HSE06 gives orthorhombic Hf₃O₈Pb in Immm a calculated band gap of 3.09 eV.

DD-RSH-CAM gives ZnAl2Se4 in P-42m a calculated lowest direct bandgap of 3.427 eV. In the lab, ZnAl2Se4 (I-4) shows a band gap of 3.52 eV (13 K, optical energy gap).